Within r2SCAN+rVV10, Zn2TaN3 (zinc tantalum nitride) (Cmc2_1) is found to have a formation energy of -0.72 eV per atom.
magnesium acetylide (P4_2/mnm) was studied in an optimally tuned hybrid, where its calculated band gap equals 4.80 eV.
La3AlTe6 (Cmc21) was studied in HSE, where its calculated band gap equals 1.83 eV.
the Li-Ca-Cu compound LiCa6Cu22 (Fm-3m) was studied in r²SCAN, where its volume equals 15.8 Å³ per atom.
Within HSE, Mg22Ti6O27 (magnesium titanium oxide) (P-1) is found to have a calculated band gap of 1.16 eV.
Within r²SCAN, BaYCuTe3 (barium yttrium copper telluride) (Cmcm) is found to have a volume of 31.5 Å³ per atom. Experimentally, it has a volume of 30.44 Å³/atom (diffraction).
Within r2SCAN+U+rVV10, BaNi7Co2O18 (barium nickel cobalt oxide) (C2/m) is found to have a shear modulus of 36 GPa and a Young's modulus of 92 GPa.
LaPSe4(001) (P2_1/m) was studied in HSE06, as a correction to r2SCAN+rVV10, where its ionisation energy by HSE06 equals 6.16 eV and its electron affinity by HSE06 at the most stable face equals 4.30 eV.
the Nb-Rh-Ga compound NbRh3Ga2 (P4/mmm) was studied in r²SCAN, where its shear modulus equals 104 GPa and its Young's modulus equals 270 GPa.
Nb3VO22S4(001) (P1) was studied in r2SCAN+rVV10, where its semilocal ionisation energy equals 9.60 eV and its semilocal electron affinity equals 7.82 eV.
BeLu2SiO6 (P2_1/c) (element: Be) was studied in r2SCAN, harmonic, where its lowest optical phonon at Γ (negative if imaginary) by r2SCAN equals -169 cm⁻¹, its highest phonon at Γ without the LO shift by r2SCAN equals 762 cm⁻¹, its lowest phonon among the waves that double the cell (negative if imaginary) by r2SCAN equals -198 cm⁻¹, its most imaginary phonon (negative, or 0 if there is none) by r2SCAN equals -198 cm⁻¹ and its top of the phonon spectrum by r2SCAN equals 797 cm⁻¹.
Si36B2C33O (P31m) was studied in r²SCAN, where its volume equals 10.5 Å³ per atom.
K3Zn2O2H2F5(001) (C2) was studied in r²SCAN, where its surface energy equals 0.27 J/m².
cerium disilicide (P6/mmm) was studied in r²SCAN, where its formation energy equals -0.67 eV per atom. As measured, CeSi2 (I41/amd) has a formation enthalpy of -50 kcal/mol (298 K).
NbHf3Si4As4 (C2/m) was studied in r²SCAN, where its net magnetic moment equals 0.00 μB per atom.
P on S's site in ZnBe2S3 (Cmc21) was studied in r2SCAN+rVV10, against HSE06's band edges, where its defect's acceptor level, above the valence-band top equals 1.17 eV, its defect's deepest level, from the nearer band edge equals 1.17 eV, its peak energy of the acceptor's emission equals 3.04 eV and its defect's classical barrier to capture equals 4.28 eV.
Li7BiGa4O12 (lithium bismuth gallium oxide) (Pmn2_1) was studied in HSE, where its calculated band gap equals 3.19 eV.
Within r2SCAN+U, SrLa15Ni8O32 (strontium lanthanum nickel oxide) (Cm) (remark: the magnetic order is undecided) is found to have a largest atomic moment of 1.60 μB, a magnetisation of 0.11 T, a size of the spin polarisation at Fermi level of 68 % and a lead of parallel spins over the best other order of -23 meV per magnetic atom.
MgIn2SnN4 (magnesium indium tin nitride) (Pmn2_1) was studied in DD-r2SCANH with spin-orbit coupling, where its calculated band gap equals 1.77 eV.
Within PBE0, Sr23BeZr4O32 (Cm) is found to have a density of 4.65 g/cm³ and an energy above competing phases of 39 meV/atom.
Ga4BeP4Se (Pmn2_1) was studied in r²SCAN, where its bulk modulus equals 85 GPa.
Within r²SCAN, Ni5PtZn2 (I4/mmm) is found to have a bulk modulus of 197 GPa.
Within an optimally tuned hybrid (PBE-based, with a spin-orbit correction), BaPdSnS4 (barium palladium tin sulfide) (I4/mcm) is found to have a calculated excess of the least direct gap over the band gap, by the optimally tuned hybrid of 0.04 eV.
the Rh-In-Al compound Rh5In4Al (C2/m) was studied in r2SCAN+rVV10, where its volume equals 15.7 Å³ per atom.
Within r²SCAN, the Y-Mg compound Y7Mg22 (R3m) is found to have a formation energy of -0.04 eV per atom.
CALYO (Pnma) was studied in PBEsol ΔSCF, scaled to measurement, where its estimated energy of Ce³⁺'s lowest 4f-5d absorption equals 3.21 eV.
Within r²SCAN, Mg2PdAu5Zn2Al2 (P-3m1) is found to have a formation energy of -0.46 eV per atom.
AgThRbPo3 (Cmcm) was studied in HSE, where its calculated band gap equals 1.45 eV.
Bi2ZnO4 (bismuth zinc oxide) (P2_1/c) was studied in HSE, where its calculated least direct gap equals 3.80 eV.
Within r²SCAN, the (01-12) face of In2Al2C (indium aluminum carbide) (R-3m) is found to have a surface energy of 0.57 J/m².
Cu(BF4)F2 (P21/c) was studied in r2SCAN+rVV10, where its shear modulus equals 23 GPa and its Young's modulus equals 55 GPa.
gallium(III) sulfide (I-4) was studied in r²SCAN, where its calculated least direct gap equals 2.64 eV. When Ga2S3 (Cc) is measured, the band gap is 3.2 eV.